{"formula": "technetium nitride (Tc2N)", "sg": "P63/mmc", "xc": "r²SCAN", "shear modulus of elasticity [GPa]": 181.1, "Young's modulus of elasticity [GPa]": 466}
{"formula": "CrS", "sg": "C2/c", "measured": "CrS (P63/mmc): volume 14.81 Å³/atom (diffraction)", "xc": "r²SCAN", "V/N [Å³/atom]": 16.7}
{"formula": "Na4O3", "sg": "C2/m", "xc": "PBE", "computed minimum direct band gap [eV]": 2.64}
{"formula": "cobalt iron titanium oxide (CoFeTi2O6)", "sg": "R3", "xc": "PBE", "computed band-gap energy [eV]": 0.37}
{"formula": "rubidium scandium chromium oxide (Rb3Sc2CrO6)", "sg": "R-3m", "xc": "PBEsol", "heat of formation [eV atom⁻¹]": -2.39}
{"formula": "B2CRu2Y", "sg": "I4/mmm", "case": "NSP calculation", "xc": "r²SCAN", "heat of formation [eV atom⁻¹]": -0.37}
{"formula": "sodium silver chloride (Na2AgCl3)", "sg": "P-3m1", "xc": "r²SCAN+rVV10", "crystal density [g/cc]": 3.38, "decomposition energy ΔE_d (compound minus competing phases) [meV per atom]": 5, "crystal binding energy relative to isolated atoms [eV atom⁻¹]": 3.21}
{"formula": "thallium lutetium selenide (TlLuSe2)", "sg": "R-3m", "xc": "HSE06", "computed band-gap energy [eV]": 1.46}
{"formula": "cerium uranium oxide (Ce2U5O13)", "sg": "C2", "xc": "r²SCAN+U", "V/N [Å³/atom]": 14.8}
{"formula": "cesium sodium zinc arsenide (CsNa2Zn3As3)", "sg": "P63/mcm", "xc": "HSE06", "computed band-gap energy [eV]": 0.94}
{"formula": "CuFe2NaSSe3", "sg": "Cm", "xc": "r²SCAN", "computed band-gap energy [eV]": 0.69}
{"formula": "rubidium mercury fluoride (Rb2HgF4)", "sg": "I4/mmm", "xc": "r²SCAN", "heat of formation [eV atom⁻¹]": -2.38}